| Compound | Symmetry | System | Functional | Remark | Result | lab value |
|---|---|---|---|---|---|---|
| ordered Ga₀.₇₅Al₀.₂₅N | Pm, No. 6 | at a pressure of 16 GPa | GFN1-xTB (tight binding) | - | V/N 11.3 Å3/atom | - |
| VSe₄ | C2/c, No. 15 | - | rev-vdW-DF2 | - | V/N 22.7 Å3/atom | - |
| rock-salt SnTe | Fm3̄m, No. 225 | biaxially strained by +1% in the (001) plane | DFT-LDA | - | V/N 31.0 Å3/atom | unstrained SnTe (Fm-3m): volume 31.55 Å³/atom (diffraction) |
| In₂EuSi₂ | P4mm, No. 99 | - | GGA-PBEsol | - | net magnetic moment μ 1.37 Bohr magnetons per atom | - |
| PtS₂ | Pnnm, No. 58 | - | GGA-PBEsol | - | formation energy per atom -0.23 eV per atom | PtS2 (P-3m1): formation enthalpy -26.64 kcal/mol (298 K) |
| ordered CdS₀.₅Se₀.₅ | P4̄m2, No. 115 | - | DFT-LDA | without LO-TO splitting | highest phonon wavenumber at q = 0 (without LO–TO splitting) 263 1/cm | - |
| rutile CoF₂ | - | - | GGA-PBEsol | - | highest spin moment of any atom 2.607 μB | ordered moment 2.57 μB (for Co, at a low temperature) |
| Nb₃Ga₃N₈ | Pm, No. 6 | - | rVV10 | - | calculated smallest valence-to-conduction band gap at the same k-point 2.016 eV | - |
| InAl3N4 | Cm | -0.5% uniaxial strain along [001] | GGA-PBEsol | - | E_strained − E_unstrained 0.244 meV per atom; uniaxial stress (tension positive) -1.256 GPa | - |
| TiW₂HfO₈ | Cmmm, No. 65 | uniaxial strain ε = +0.5% along [001] | r²SCAN | - | unit-cell parameter a 6.677 Å; lattice parameter b 6.894 Å; c 5.931 Å; mass per unit volume 8.784 g cm⁻³; ⟨dNN⟩ 1.994 Å; shortest Hf–X distance (X in the first shell) 2.049 Å | - |
| SnAsSe | - | freestanding sheet, same cell size and shape as GeAsSe | PBE+D3(BJ) | - | CBM depth below vacuum 3.63 eV | - |
| NbVO₄ | Cmmm, No. 65 | biaxially strained by +1% in the (100) plane | GGA-PBE | - | unit-cell parameter a 6.601 Å; lattice parameter b 6.799 Å; c 3.031 Å; mass per unit volume 5.074 g cm⁻³; ⟨dNN⟩ 2.006 Å; shortest Nb–X distance (X in the first shell) 2.003 Å | - |
| ordered Ge₀.₂Si₀.₈ | Cm, No. 8 | - | r²SCAN | doubtful: it includes the strain energy of another functional's geometry | formation energy per atom 0.01 eV per atom | - |
| In3Al2GaSe4Te2 | - | sheet | GGA-PBEsol | - | CBM effective mass 0.21 m₀ | - |
| 2H-CuScO2 | P63/mmc | -3% biaxial strain in the (0001) plane | HSE | - | calculated smallest valence-to-conduction band gap at the same k-point 3.647 eV | unstrained CuScO2 (3-layer polytype, R-3m): optical gap 3.88 eV (powder, UV-vis absorption spectra) |
| Ru₃Pd₃GeSi₂ | P6̄, No. 174 | - | MACE-MPA-0 (machine-learned potential) | - | polycrystalline shear modulus in the Voigt-Reuss-Hill approximation 61.60 GPa; E_VRH 166.4 GPa; elastic stiffness constant C11 284.4 GPa; elastic stiffness constant C12 155.3 GPa; elastic stiffness constant C13 168.3 GPa; elastic stiffness constant C33 181.5 GPa | - |
| Ruddlesden-Popper HfSr₂O₄ | I4/mmm, No. 139 | - | GGA-PBE | - | V/N 15.7 Å3/atom | - |
| B1 CsI | - | biaxially strained by -3% in the (001) plane | GW (G0W0 from PBE) | - | calculated smallest valence-to-conduction band gap at the same k-point 5.981 eV | unstrained CsI (Pm-3m): band gap 6.2 eV |
| NbNaO₃ | Amm2, No. 38 | - | MACE-MPA-0 (machine-learned potential) | - | formation energy per atom -2.57 eV per atom | NbNaO3 (rhombic, Pbcm): formation enthalpy -1325 kJ/mol (298 K) |
| Hf3ZrO8 | I-42m | -2.4% biaxial strain in the (100) plane | PET-OMAD-S (machine-learned potential) | - | V/N 10.5 Å3/atom | - |
| CdPbSe₂ | R3m, No. 160 | at a pressure of 1 GPa | GGA-PBEsol | - | V/N 32.1 Å3/atom | - |
| Sn₃CdO₄ | P4mm, No. 99 | - | DFT-LDA | doubtful: it includes the strain energy of another functional's geometry | formation energy per atom -1.17 eV per atom | - |
| rhombohedral TiBaO₃ | - | uniaxial strain ε = -0.5% along [0001] | PBEsol0 | - | calculated energy band gap 4.74 eV | unstrained TiBaO3 (perovskite, P4mm): band gap 3.3 eV (approximate) |
| BiNaF₆ | Fm3̄m, No. 225 | same cell size and shape as NaSbF₆ | GGA-PBEsol | doubtful | direction-averaged hole mass mh (harmonic mean) 4.236 m₀ | - |